Within PBEsol, a (11-20)-oriented trigonal Cd2SSe surface (No. 156) (6.3 Å thick layer) is found to have an ionization potential of 5.9 eV.
A sheet of Au2SO4 (Fddd) (1 layer) was studied in r²SCAN+rVV10, where its ionization potential equals 6.0 eV.
Within PBE, a (10-10)-oriented wurtzite ZnO surface (11.2 Å thick layer) is found to have an ionization potential of 5.7 eV. Experiment gives the (10-10) surface of ZnO (P63mc) an ionisation energy of 8 eV ((10-10) face).
a (1 0 1)-oriented tetragonal Bi2O2Se surface (No. 139) (11.2 Å thick layer) was studied in r²SCAN, where its ionization potential equals 4.8 eV. Measurements on Bi2O2Se (I4/mmm) find an ionisation energy of 5.1 eV (n-type, valence band level).
Within r²SCAN+rVV10, an isolated sheet of CdI2-type SnSe2 (thickness of 5 layers) is found to have an ionization potential of 6.1 eV.
Within HSE06, a (11-20)-oriented trigonal Hg3S2Te surface (No. 156) (6.6 Å thick layer) is found to have an ionization potential of 5.8 eV.
Within HSE06@PBE, the (010) surface of GaAl2P2As (Imm2) (9.8 Å film) is found to have an ionization potential of 5.8 eV.
a (11-20)-oriented trigonal AlBN2 surface (No. 156) (8.6 Å thick layer) was studied in HSE06, where its ionization potential equals 5.9 eV.
Within HSE06@PBE, a sheet of HfSSe (C2/m) (1 layer) is found to have an ionization potential of 6.2 eV.
Within PBEsol, a sheet of Ge3H (with Br for the outermost H) is found to have an ionization potential of 5.4 eV.
The (110) surface of AlN (F-43m) (18.5 Å film) was studied in HSE06@PBE, where its ionization potential equals 6.6 eV. In the lab, AlN (P63mc) shows an ionisation energy of 9.5 eV (air-exposed epitaxial film, unchanged after sputter and anneal, synchrotron ARUPS).
Within LDA, a (0 1 0)-oriented monoclinic LaYSc2O6 surface (No. 8) (6.9 Å thick layer) is found to have an ionization potential of 4.8 eV.
a (10-10)-oriented trigonal Mg3Cd3S3Te2Se surface (No. 157) (13.0 Å thick layer) was studied in RPBE, where its ionization potential equals 5.8 eV.
a (1 0 0)-oriented tetragonal GeSc2S4 surface (No. 119) (5.2 Å thick layer) was studied in PBE, where its ionization potential equals 5.0 eV.
The (001) surface of ZrTiO4 (P2/c) (5.1 Å film) was studied in WC, where its ionization potential equals 5.6 eV.
a (1 0 0)-oriented orthorhombic KCuS2 surface (No. 63) (13.5 Å thick layer) was studied in PBEsol+D3(BJ), where its ionization potential equals 4.6 eV.